Simulation summary

demicheleite-(Br) (bismuth sulfobromide), uniaxial strain ε = +0.75% along [010] by DFT-LDA => V/N 26 Å3/atom [measured: unstrained BiSBr (Pnma): volume 26.00 Å³/atom (diffraction)]
tetragonal NaLi2CuZrSe4 in P-42m by DFT (PBE) => V/N 27 Å3/atom
orthorhombic Mg3CO in Cmme by DFT (PBE) => V/N 14 Å3/atom
orthorhombic TiZr2O6 in C222 by SevenNet-l3i5 (machine-learned potential) => V/N 24 Å3/atom